| compound | space group | case | theory | remark | result | measured |
|---|---|---|---|---|---|---|
| AgBi4Pd3Sr2 | P-4m2 | neutral O interstitial, calculated in a cell of 30 atoms | r²SCAN | - | density of states within about 0.4 eV of the Fermi energy 0.406 states/eV per atom | - |
| α-Sn | Fd-3m | Lu on a lattice site, 1 of 32 replaced | r²SCAN | - | a 6.594 angstrom; avg. dopant–NN distance (4 neighbors) 2.952 angstrom; atomic volume change ΔΩ/Ω0 1.230 % | - |
| BaCu2Ni | R-3m | (11-20) surface plane, film 4.2 angstroms in thickness | HISS | - | calculated band gap 0.00 eV | - |
| F6Fr2NaRh | Fm-3m | substitutional S on the F site, 1 of 18 replaced | GGA-PBEsol | doubtful | total magnetization of the cell 0.333 μ_B; maximum local spin moment 0.151 μ_B | - |
| SeTeZn2 | Cm | substitutional Br on the Te site (site 2 of 3), 1 of 9 replaced | BLYP | doubtful: it includes the strain energy of another functional's geometry | substitution energy 0.42 eV | - |
| TiCu2Al | Fm-3m | (110) surface, 4.2 Å film | HISS | - | calculated band gap 0.00 eV | - |
| 1T-TiS2 | P-3m1 | As substituting for Ti, 1 in 9 | r2SCAN+D3(BJ) | - | substitution energy 4.82 eV | - |
| Ca4GePt4Si3 | R3 | - | r²SCAN | - | formation energy per atom -1.04 eV/atom | - |
| HfS3Se3Sn2 | - | substitutional Pb on the Sn site (next to 4 S and 2 Se) in a sheet, 25% Pb-doped | r²SCAN | - | E_vac − E_VBM 6.40 eV | - |
| AuMg3N | Pm-3m | neutral Mg self-interstitial, vs. pure elements, 40 atoms/cell | GGA-PBEsol | doubtful | formation energy E_f 2.57 eV | - |
| InOSr3 | Pm-3m | - | BEEF-vdW | - | density of states within about 0.4 eV of the Fermi energy 0.650 states/eV per atom | - |
| AgSTeY | Cmm2 | - | PET-OMat-S (machine-learned potential) | - | formation energy per atom -1.11 eV/atom | - |
| Bi2S2Se | R-3m | - | r2SCAN+D4 | - | me* 0.20 m_e | - |
| In3Pd2 | P-3m1 | substitutional Ag on the In site (11-fold site), 1 of 27 replaced | SG4 | - | density of states within about 0.4 eV of the Fermi energy 0.269 states/eV per atom | - |
| S6SeTeW4 | Pm | - | r2SCAN+D3(BJ) | - | volume 19.2 A^3/atom | - |
| TaPd2 | I4/mmm | - | GGA-PBEsol | - | frequency of the lowest Γ-point optical mode (negative values denote imaginary frequencies) 128.6 cm^-1 | - |
| Co3CuNbTa | R3m | substitutional W on the Ta site, 1 of 4 replaced | vdW-DF3-opt1 | doubtful: it includes the strain energy of another functional's geometry | substitution energy 0.70 eV | - |
| AgAl8CuRh2 | P-1 | - | HSE | doubtful | density of states within about 0.4 eV of the Fermi energy 0.209 states/eV per atom | - |
| tetragonal antiperovskite AsCr3N | - | - | r²SCAN | - | volume 11.4 A^3/atom | volume 11.59 Å³/atom (diffraction) |
| Au2Cu2Sn | P4/mbm | substitutional Al on the Sn site, 1 of 6 replaced | r2SCAN+SOC | - | density of states within about 0.4 eV of the Fermi energy 0.270 states/eV per atom | - |
| MoO4Sn | I41md | - | HSE | not the ground state | maximum local spin moment 1.306 μ_B | - |
| Se3TaTeW | P-6m2 | neutral Ta vacancy, calculated in a cell of 36 atoms | r2SCAN+rVV10 | - | density of states within about 0.4 eV of the Fermi energy 0.315 states/eV per atom | - |
| kusachiite (Bi2CuO4) | - | substitutional Pb on the Bi site, 1 of 8 replaced | WC | not the ground state; doubtful: the moment doesn't fit the electron count, so bands are partly filled on this k-mesh | total magnetization of the cell 1.869 μ_B; maximum local spin moment 0.390 μ_B | - |
| fluorite-type PtSn2 | Fm-3m | Co substituting for Pt, 1 in 8 | vdW-DF-C09 | doubtful: it includes the strain energy of another functional's geometry | substitution energy 1.08 eV | - |